compound, space group, case, measured, theory, remark, result
CaZn3O4, P-43m, -, -, GGA-PBEsol, -, elastic constant C44 41.32 GPa; Poisson's ratio (Hill average) 0.393; longitudinal speed of sound in a polycrystal 5.798 km/s; transverse speed of sound in a polycrystal 2.432 km/s; elastic Debye temperature 349.1 K
Ga3AlSb2As2, Amm2, -, -, evGW@r2SCAN, -, theoretical band gap 0.92 eV
Mo2CoP, Amm2, -, -, GGA-PBEsol, without LO-TO splitting, highest zone-center phonon 471 cm-1
Pb5Te3SSe, Cm, -, -, HSE06, -, theoretical smallest direct gap 1.201 eV
ordered In0.5Ga0.5Te, P3m1, "+2.4% (0001) biaxial strain, out-of-plane dimension fixed", -, HSE06+D3(BJ), -, theoretical band gap 0.50 eV
Mg2C3, C2/m, "ε_[001] = +1.2%, uniaxial", -, GGA-PBEsol, -, volume 10.8 Å³/atom
Bi2SO6, Ccce, -, -, EV93, -, theoretical smallest direct gap 2.911 eV
Ti2NiGa, P4/mmm, -, -, r²SCAN, -, density 6.510 g/cm³; mean distance to the nearest neighbour 2.649 Å; lattice constant a 2.781 Å; lattice constant c 7.394 Å; mean distance from the Ti site to its 14 nearest neighbours 2.863 Å
Li2ThSnSe4, P2/m, biaxially strained by -1% in the (001) plane, -, r²SCAN, -, volume 24.7 Å³/atom
Li2InAlSe2S2, C2, -, -, GGA-PBEsol, -, highest zone-centre vibration of the computed cell 440.4 cm⁻¹; energy of mixing from Li2InAlSe4 and Li2InAlS4 in the I-42m structure 1.546 meV/atom
LiTiPdAl, F-43m, -, -, GGA-PBEsol, -, electron effective mass 2.18 m_e
Sr3GeO4, Amm2, -, -, RPA@r2SCAN, -, formation energy -2.62 eV/atom
ZrTi2MoGe2, P4mm, -, -, r²SCAN, -, density 7.118 g/cm³; mean distance to the nearest neighbour 2.659 Å; lattice constant a 3.677 Å; lattice constant c 7.386 Å; mean distance from the Mo site to its 5 nearest neighbours 2.719 Å
La2Sc4InGa5, I4/mmm, -, -, PET-OMat-S (machine-learned potential), -, bulk modulus 65 GPa
velikite (Cu2HgSnS4), -, "ε_[110] = -1%, uniaxial", -, PET-OMat-S (machine-learned potential), -, "energy relative to the unstrained cell 0.478 meV/atom; uniaxial stress, positive in tension -0.696 GPa"
RbCuS, I4/mmm, -, -, r²SCAN, -, electron effective mass 0.57 m_e
Si2N2O, Cmc2_1, shear strain of +2.25% between the [001] and [100] directions, unstrained Si2N2O (Cmc21): static permittivity 6.17 (dielectric measurement at 1 MHz), GGA-PBEsol, -, static dielectric constant 6.3
MgScInS4, Imma, -, -, mBEEF, -, theoretical band gap 1.30 eV
CaCuF6, R-3, -0.8% biaxial strain in the (0001) plane, -, WC, -, spin polarisation near the Fermi level 99.90 %; largest spin moment on one atom 0.469 μB
Co3PtN, Pm-3m, -2% biaxial strain in the (001) plane, -, r²SCAN, -, density 12.05 g/cm³; mean distance to the nearest neighbour 2.025 Å; shortest distance from Co to its first shell of neighbours 1.857 Å; longest distance from Co to its first shell of neighbours 1.928 Å; strain normal to the (001) plane 1.724 %
In3GaTe2SeS, Cm, shear strain of +2.25% between the [001] and [010] directions, -, r2SCAN+D3(BJ), without LO-TO splitting, highest zone-center phonon 287 cm-1
MgCdHg2S4, Pm, -, -, HSE06, -, formation energy -0.68 eV/atom
InGa3P3As, R3m, -, -, GGA-PBEsol, -, lowest optical phonon at the zone centre (negative if imaginary) 48.61 cm⁻¹
MgBeAsH, P3m1, at the lattice parameters of MgBePH, -, HSE06, -, density of states within about 0.2 eV of the Fermi level 0.028 states/eV per atom
Re3Ga, Fm-3m, -, -, r²SCAN, -, density 17.95 g/cm³; mean distance to the nearest neighbour 2.663 Å; lattice constant a 6.149 Å; mean distance from the Re site to its 8 nearest neighbours 2.663 Å
CaAg3Ga2, Cmmm, biaxially strained by -2% in the (001) plane, -, HISS, -, volume 19.3 Å³/atom
Mg2AgAu4, I4/mmm, -, -, r²SCAN, -, formation energy -0.34 eV/atom
EuNiZnAl2, I4mm, -, -, r²SCAN, -, formation energy -0.42 eV/atom
ZrAu2In, Pmmm, -, -, GGA-PBEsol, doubtful, mean Fermi velocity 5.736 10⁵ m/s
SrPbF6, R-3, at the lattice parameters of BaPbF6, -, r²SCAN, -, theoretical band gap 3.77 eV
TiV2MoO6, R3, "+2.4% biaxial strain in the (11-20) plane, other dimensions held", -, GGA-PBEsol, doubtful, "largest spin moment on one atom 1.318 μB; mean in-plane stress, positive in tension 11.56 GPa"
Ba2OBrI, C2/m, -, -, r²SCAN, -, lowest optical phonon at the zone centre (negative if imaginary) 30.93 cm⁻¹; mean electronic relative permittivity 3.043; long-wavelength refractive index (mean over directions) 1.744